Within M06-HF, La2NSeF (C2/m) is found to have a calculated band gap E_g of 7.94 eV.
SrHOCl (P63mc) (+0.75% biaxial strain in the (11-20) plane) was studied in DFT (PBEsol), where its average electron effective mass equals 0.40 m₀.
CsMg₄SbAs₂ (P4/mmm) was studied in hybrid DFT (HSE06), where its C33 equals 37.80 GPa, its C44 equals 6.87 GPa, its Poisson's ratio from the Hill-averaged bulk and shear moduli equals 0.259, its longitudinal sound speed in the polycrystalline material equals 3.574 km/s, its shear sound speed (polycrystalline) equals 2.037 km/s and its θ_D^el equals 219.5 K.
HfZrV₆Ge₄ (Amm2) was studied in hybrid DFT (HSE06) (remark: doubtful: it includes the strain energy of another functional's geometry), where its enthalpy of formation equals -0.56 eV/atom.
Within DFT (r2SCAN), KNaMnCl₆ (C2) (spins parallel) is found to have a highest spin moment of any atom of 2.900 μ_B.
full-Heusler Co₂FeSi (+5.4% shear strain between [001] and [110]) was studied in DFT (PBEsol) (remark: doubtful: the average over energy may be far from the value at the Fermi level itself, and can even change the other way), where its D(E) averaged from about 0.2 eV below to about 0.2 eV above E_F equals 1.213 states/eV per atom.
Within vdW-DF-cx, K4OBr2 (I4/mmm) (+2% uniaxial strain along [110]) is found to have a strain energy per atom of 0.937 meV/atom and a stress along the uniaxial loading direction (positive for tension) of 0.470 GPa.
Within DFT (PBEsol), GaSeO (P1) (remark: doubtful: the k-mesh, or the interpolation on it, may be too coarse) is found to have a shear modulus (VRH average) of 18.84 GPa and a Young's modulus (Voigt–Reuss–Hill average) of 51.28 GPa.
Within MS2, GeH₂Br₂ (C2/m) (on the lattice of GeH2Cl2) is found to have an average electron effective mass of 0.41 m₀.
Within hybrid DFT (HSE06), PdAgSn6 (R-3) (on the lattice of NiAgSn6) is found to have a D(E) averaged from about 0.2 eV below to about 0.2 eV above E_F of 0.289 states/eV per atom.
Within DFT (PBEsol), Ca₂Ag₂MnNi₇ (Pm) is found to have an enthalpy of formation of -0.03 eV/atom.
AlB₄N₅ (I4̄m2) (-1.5% biaxial strain in the (100) plane, other dimensions held) was studied in GFN1-xTB (tight binding) (remark: doubtful), where its hole effective mass (harmonic mean over directions) equals 2.022 m₀.
Within v2-sregTM, Ba3SrIr2O9 (P-3m1) is found to have a total magnetic moment per atom of 0.27 μB/atom.
C₁₂H₁₂Br₂Cl₂CuN₂ (P1̄) was studied in HSE06+D3, where its volume equals 12.3 Å3/atom. Experimentally, C12H12Br2Cl2CuN2 (P-1) has a volume of 12.40 Å³/atom (111 K, diffraction).
Within hybrid DFT (HSE06), Rh₂NiAg₃ (C2/m) is found to have a D(E) averaged from about 0.2 eV below to about 0.2 eV above E_F of 0.332 states/eV per atom, a spin polarization near E_F of -30.39 % and a highest spin moment of any atom of 1.113 μ_B.
Nb₂Co₂SiGe (P4̄m2) (-1.2% uniaxial strain along [001]) was studied in MACE-MPA-0 (machine-learned potential), where its volume equals 15.5 Å3/atom.
CuAlS2 (P63/mmc) was studied in TASK, where its calculated lowest direct band-gap energy E_dir equals 2.648 eV. In the lab, CuAlS2 (chalcopyrite, I-42d) shows a band gap of 3.5 eV (298 K).
V₂TiZr₂N₅ (R3m) was studied in DFT (r2SCAN), where its calculated density equals 6.545 g/cm3, its average nearest-neighbour interatomic distance equals 2.144 Å, its cell length a equals 3.092 Å, its lattice parameter c equals 36.98 Å and its mean bond length between the V site and its 6 nearest neighbours equals 2.123 Å.
Within DFT (PBEsol), Co₃Pt₂Ni₃ (R3m) is found to have an enthalpy of formation of 0.03 eV/atom.
Within MGGAC, AuNCO (Pm) is found to have an average electron effective mass of 0.51 m₀.
IrCo₆ (R3̄m) was studied in SevenNet-l3i5 (machine-learned potential), where its lowest zone-center optical phonon frequency (negative if imaginary) equals 51.78 1/cm.
SnGe2SiO8 (Cmmm) was studied in mBJ, where its hole effective mass (harmonic mean over directions) equals 1.764 m₀.
SrCd₃Al₂ (P6/mmm) (on the lattice of SrAg3Al2) was studied in hybrid DFT (HSE06), where its bulk modulus K equals 82 GPa.
Within DFT (PBEsol), LaNi₂TaO₆ (R3) is found to have an enthalpy of formation of -2.16 eV/atom.
cubic SrVO₃ was studied in revTPSS (remark: doubtful), where its volume equals 11.4 Å3/atom. In experiments on SrVO3 (Pm-3m), the volume is 11.33 Å³/atom (diffraction).
CH₄N₂S (P2₁/c) was studied in HSE06+D3, where its calculated lowest direct band-gap energy E_dir equals 5.644 eV and its hole effective mass (harmonic mean over directions) equals 2.867 m₀.
BaMgAg₅P₂ (P4/mmm) was studied in MACE-MPA-0 (machine-learned potential), where its volume equals 19.9 Å3/atom.
Within MACE-MPA-0 (machine-learned potential), Cr₃Re₄ (I4/mmm) (+0.75% shear strain between [100] and [001]) is found to have a strain energy per atom of 0.275 meV/atom and a shear stress of 0.872 GPa.
Within revTPSS, Ta4Ru2NiAl9 (P4mm) (remark: doubtful: it includes the strain energy of another functional's geometry) is found to have an enthalpy of formation of -0.23 eV/atom.
Within optB88-vdW, Pb3O4 (Pbam) (+1% uniaxial strain along [100]) is found to have a volume of 17.8 Å3/atom. In the lab, unstrained Pb3O4 (P42/mbc) shows a volume of 18.20 Å³/atom (293 K, diffraction).
Y₃Sc₂SiTe₅ (C2/m) (+0.8% biaxial strain in the (010) plane) was studied in DFT (LDA), where its D(E) averaged from about 0.4 eV below to about 0.4 eV above E_F equals 0.323 states/eV per atom.
Within mBJ, InAl2P3 (Imm2) is found to have a calculated lowest direct band-gap energy E_dir of 2.342 eV.